W₃MoSe₈ (P6̄m2), -3% equibiaxial strain in (0001), other strain components zero | GFN1-xTB (tight binding) | hole mass (harmonic mean over directions): 0.955 m_e | energy relative to the unstrained cell: 21.72 meV/atom | mean in-plane stress, positive in tension: -6.492 GPa
GaInBN3 (P3m1) | DFT (PBE) | hole mass (harmonic mean over directions): 0.400 m_e
half-Heusler ThPtSn | DFT (PBEsol) (remark: doubtful) | hole mass (harmonic mean over directions): 0.323 m_e
NaLaHf2O6 (Amm2) | DFT (PBE) | hole mass (harmonic mean over directions): 1.450 m_e
In2GaScN4 (I-4), +2.4% biaxial strain in the (100) plane, other dimensions held | DFT (PBEsol) (remark: doubtful) | hole mass (harmonic mean over directions): 2.022 m_e
Pb₂TiHfO₆ (Amm2) | DFT (PBE) | hole mass (harmonic mean over directions): 0.543 m_e
Al₄SeS₃ (P3m1), fixed Ga₄SeS₃ cell | revPBE+D3(BJ) | hole mass (harmonic mean over directions): 0.483 m_e
cubic caesium lead bromide (Pm3̄m), uniaxially strained by -0.8% along [111] | DFT (PBE) | hole mass (harmonic mean over directions): 0.180 m_e | energy relative to the unstrained cell: 0.106 meV/atom | uniaxial stress, positive in tension: -0.099 GPa; vs experimental value: unstrained CsPbBr3 (Pnma): hole mass = 0.26 m_e (angle-resolved photoelectron spectroscopy)
tin(IV) oxide (Fd3̄m) | r2SCAN meta-GGA (remark: doubtful) | hole mass (harmonic mean over directions): 3.180 m_e
PbCdSSe (P3m1), uniaxially strained by -1% along [112̄0] | SCAN | hole mass (harmonic mean over directions): 0.510 m_e
MgCdZn2S4 (Pm), +3% biaxial strain in the (001) plane, other dimensions held | DFT (PBE) | hole mass (harmonic mean over directions): 0.421 m_e | energy relative to the unstrained cell: 15.45 meV/atom | mean in-plane stress, positive in tension: 3.683 GPa
Li₂MgSi₂O₆ (R3̄), under 12 GPa | revPBE | hole mass (harmonic mean over directions): 2.079 m_e